Computed values

| Formula | Symmetry | System | Method | Remark | Maximum zone-center phonon frequency (no LO-TO splitting) [1/cm] | measured |
|---|---|---|---|---|---|---|
| YAlBN3 | P3m1 | - | PET-OMat-S (machine-learned potential) | without LO-TO splitting | 1173 | - |
| W2MoSi6 | C222 | - | DFT-PBEsol | without LO-TO splitting | 422 | - |
| BeSc2P2Te | P-6m2 | - | PET-OMat-S (machine-learned potential) | without LO-TO splitting | 893 | - |
| Hf2Au | I4/mmm | -1.5% isotropic strain within the (001) plane | DFT-PBEsol | without LO-TO splitting | 167 | - |
| SnGe | P63mc | +2.4% biaxial strain in the (11-20) plane | DFT-PBE | without LO-TO splitting | 216 | - |
| SrSnCO | P3m1 | - | DFT-PBEsol | without LO-TO splitting | 517 | - |
| wurtzite AlAs | P63mc | -3.6% uniaxial strain along [11-20], other dimensions held | DFT-PBEsol | without LO-TO splitting | 374 | unstrained AlAs (zinc blende, F-43m): highest zone-centre phonon 363 cm⁻¹ (Raman) |
| zinc-blende SiGe | - | +2.4% isotropic strain within the (110) plane | Tersoff (force field) | without LO-TO splitting | 437 | Si0.5Ge0.5 (diamond-type random alloy, Fd-3m): highest zone-centre phonon 490 cm⁻¹ (film, 300 K, Raman scattering) |
| InAuSb2 | C2/m | - | MACE-MPA-0 (machine-learned potential) | without LO-TO splitting | 127 | - |
| B3BiAsSb | P3m1 | - | PET-OMat-S (machine-learned potential) | without LO-TO splitting | 659 | - |
| Ba3P | P63/mcm | pressurized to 2 GPa | MACE-MPA-0 (machine-learned potential) | without LO-TO splitting | 249 | - |
| InAlSb2 | P3m1 | in the unit cell of InGaSb2 | DFT-PBEsol | without LO-TO splitting | 307 | - |
| Y2Al5BN8 | P3m1 | - | SevenNet-0 (machine-learned potential) | without LO-TO splitting | 1128 | - |
| tungsten(VI) oxide (WO3) | Pm-3m | +0.8% isotropic strain within the (110) plane | DFT (LDA) | without LO-TO splitting | 577 | - |
| BeCdSSe | R3m | - | PET-MAD-S 1.6+D3(BJ) (machine-learned potential) | without LO-TO splitting | 607 | - |
| Ga2AlSb3 | P3m1 | +2% (10-10) biaxial strain, out-of-plane dimension fixed | DFT-PBEsol | without LO-TO splitting | 306 | - |
| FeCoMn2 | F-43m | - | PET-OMat-S (machine-learned potential) | without LO-TO splitting | 253 | - |
| MgZn2O3 | I-4m2 | -1.2% isotropic strain within the (001) plane | rigid-ion Morse (force field) | without LO-TO splitting | 670 | - |
| CsCdP3O6 | R3 | - | DFT-PBEsol | without LO-TO splitting | 1066 | - |
| SbO2Br | P4/mmm | - | MACE-MPA-0 (machine-learned potential) | without LO-TO splitting | 739 | - |
| GeBiAsTe4 | I-4m2 | - | DFT-PBEsol | without LO-TO splitting | 121 | - |
| Fe8Co5Ni3 | P2/m | - | MACE-MPA-0 (machine-learned potential) | doubtful: it relaxed to a cell whose proportions differ from the given one's by over 8%; without LO-TO splitting | 252 | - |
| Ga2PAs | C2 | - | PET-MAD-S 1.6 (machine-learned potential) | without LO-TO splitting | 348 | - |
| GaAl4N5 | R3m | - | DFT-PBEsol | without LO-TO splitting | 838 | - |
| TaNbS8 | P422 | - | DFT-PBE | without LO-TO splitting | 368 | - |
| Rb2TaNbS6 | Fm-3m | in the unit cell of K2TaNbS6 | PET-MAD-S 1.6+D3(BJ) (machine-learned potential) | without LO-TO splitting | 475 | - |
| CdZn5S5Se | P3m1 | - | PET-OMat-S (machine-learned potential) | without LO-TO splitting | 329 | - |
| tetragonal BTO | - | +1.6% isotropic strain within the (100) plane | PET-OMAD-S (machine-learned potential) | without LO-TO splitting | 546 | unstrained BaTiO3 (tetragonal perovskite, P4mm): highest zone-centre phonon 520 cm⁻¹ (powder, 300 K, Raman spectroscopy) |
| Al4P3As | R3m | - | PBE+D3(BJ) | without LO-TO splitting | 467 | - |
| hcp cobalt | P63/mmc | +1.2% isotropic strain within the (0001) plane | DFT-PBEsol | without LO-TO splitting | 267 | - |
| Mo2Se3Te | P3m1 | - | PBE+D3(BJ) | without LO-TO splitting | 343 | - |
| molybdenum disulphide (MoS2) | - | isolated sheet, biaxial strain ε∥ = +1.2% | DFT-PBE | without LO-TO splitting | 453 | - |